Computed values

monoclinic HfZrMoN2 in #8 was studied in DFT-PBEsol, where its atomic volume equals 12.8 Å^3/atom.
Within DFT-HSE06, BaZnSb2 in P4/nmm (+2.4% biaxial strain in the (001) plane) is found to have an atomic volume of 31.2 Å^3/atom.
Within DFT-r2SCAN, orthorhombic VZnHgGa in #51 is found to have an atomic volume of 15.7 Å^3/atom.
Within rigid-ion Morse (force field), BaMg3O4 in Cmmm is found to have an atomic volume of 12.3 Å^3/atom.
Within DFT-r2SCAN, orthorhombic GeSc2S2Te2 in #25 (at 0.5 GPa) is found to have an atomic volume of 25.1 Å^3/atom.
orthorhombic WMo2CrC4 in #25 (44% unlike-species pairs, Pmm2 ordering) was studied in DFT-PBEsol, where its atomic volume equals 9.7 Å^3/atom.
orthorhombic Zr2S3Se in #42 (at 12 GPa) was studied in r2SCAN+D3(BJ), where its atomic volume equals 17.0 Å^3/atom.
trigonal MoRu in #164 was studied in r2SCAN+SOC, where its atomic volume equals 14.7 Å^3/atom.
PrAgAl3 in I4mm was studied in DFT-HSE06, where its atomic volume equals 20.6 Å^3/atom.
tetragonal Mn2FeNi2CoAl2 in #115 was studied in PET-OMat-S (machine-learned potential), where its atomic volume equals 11.8 Å^3/atom.
FeCo4AgGa2 in P4/mmm was studied in MACE-MPA-0 (machine-learned potential), where its atomic volume equals 12.6 Å^3/atom.
Within DFT-PBEsol, tetragonal PdAgSb4 in #123 is found to have an atomic volume of 24.6 Å^3/atom.
CdMn3Se2Te2 in R3m was studied in PET-OMat-S (machine-learned potential) (remark: not the ground state), where its atomic volume equals 30.0 Å^3/atom.
Within DFT-r2SCAN, monoclinic Mg5S3Se2 in #8 is found to have an atomic volume of 24.0 Å^3/atom.
Within PET-OMat-S (machine-learned potential), Ni3Ga2Se2 in R-3m is found to have an atomic volume of 15.7 Å^3/atom.
Within DFT-r2SCAN, In2Ga4AlSb7 in R3m is found to have an atomic volume of 30.8 Å^3/atom.
tetragonal PbHgTe2 in #123 was studied in DFT-r2SCAN, where its atomic volume equals 31.5 Å^3/atom.
trigonal Ti3VC2P2 in #164 (+1.2% uniaxial deformation along [0001]) was studied in DFT-HSE06, where its atomic volume equals 12.0 Å^3/atom.
Within r2SCAN+rVV10, hexagonal Ta2MoTe6 in #187 is found to have an atomic volume of 27.8 Å^3/atom.
Within CHGNet 0.3.0 (machine-learned potential), trigonal CuNi4Al5 in #156 (at 2 GPa) is found to have an atomic volume of 12.8 Å^3/atom.
Within SG4, GaSb in Fm-3m is found to have an atomic volume of 22.8 Å^3/atom.
Within PET-OMat-S (machine-learned potential), cubic BiTe (bismuth monotelluride) in #225 ((001) plane strained biaxially by +1.5%) is found to have an atomic volume of 34.7 Å^3/atom. Measurements on unstrained BiTe (Fm-3m) find a volume of 33.85 Å³/atom (diffraction).
trigonal MgCd2HgS4 in #156 was studied in DFT (LDA), where its atomic volume equals 23.5 Å^3/atom.
PbMn2Cl6 in P-31m (+1% uniaxial strain along [0001]) was studied in DFT-r2SCAN, where its atomic volume equals 25.7 Å^3/atom.